Calculated properties

CoHf3O4F6 [Fm-3m]
functional: PBE+U
largest single-site spin moment (m_max): 2.790 μB

CoCl2, sheet, uniaxial strain of +1.5% parallel to the shortest primitive vector
functional: PBE
largest single-site spin moment (m_max): 2.468 μB
strain energy Es: 0.248 meV atom⁻¹
in-plane uniaxial stress (+ tensile, − compressive): 0.411 N/m

rhombohedral Nd2AlGaO6 [No. 148], +3% isotropic strain within the (0001) plane
functional: revTPSS
largest single-site spin moment (m_max): 2.787 μB

rhombohedral Cr2AlNbTe6 [No. 146]
functional: HSE06
largest single-site spin moment (m_max): 3.209 μB

H4CoO2BrCl [Cm], spins alternating (110) planes
functional: AM05
largest single-site spin moment (m_max): 2.424 μB

orthorhombic RbAgMnO3 [No. 33]
functional: PBE+U
largest single-site spin moment (m_max): 3.230 μB

Ba2MnMoO6 [I4/mmm]
functional: LDA
remark: not the ground state
largest single-site spin moment (m_max): 4.090 μB
measured: Ba2MnMoO6 (Fm-3m): ordered moment 3.87 μB (for Mn, in a non-collinear model, at 1.5 K, by neutron diffraction, on a powder)

tetragonal Sr3TiRuO7 [No. 107], -4.5% biaxial (110) strain at constant perpendicular cell length
functional: PBEsol
remark: doubtful
largest single-site spin moment (m_max): 0.147 μB

LuTiFe11 [Imm2]
functional: PBE
largest single-site spin moment (m_max): 2.460 μB

rhombohedral Sc2CoFeO6 [No. 146]
functional: rev-vdW-DF2+U
largest single-site spin moment (m_max): 4.230 μB

Eu3Fe6Ga2 [Im-3m]
functional: PBE+U
largest single-site spin moment (m_max): 6.830 μB

tetragonal Sr2FeO3Cl [No. 129], +1.5% [110] uniaxial strain
functional: PBEsol
largest single-site spin moment (m_max): 3.508 μB
strain energy Es: 1.501 meV atom⁻¹
uniaxial tensile stress (negative in compression): 2.368 GPa
measured: Sr2FeO3Cl (P4/nmm): ordered moment 3.93 μB (for Fe, at 4 K, by neutron diffraction, on a powder)

tetragonal NaPdFeF6 [No. 102]
functional: PBE+U
largest single-site spin moment (m_max): 4.380 μB

orthorhombic HfWTi2O8 [No. 44], uniaxially strained by -2.4% along [010], zero transverse strain
functional: PBEsol
largest single-site spin moment (m_max): 0.423 μB
strain energy Es: 9.787 meV atom⁻¹
uniaxial tensile stress (negative in compression): -11.45 GPa

monoclinic MnCl2 [No. 12]
functional: LDA+U
largest single-site spin moment (m_max): 4.567 μB

tetragonal BiFeO3
functional: LDA
largest single-site spin moment (m_max): 3.571 μB
measured: BiFeO3 (rhombohedrally distorted perovskite, R3c): ordered moment 4.11 μB (single crystal, for Fe)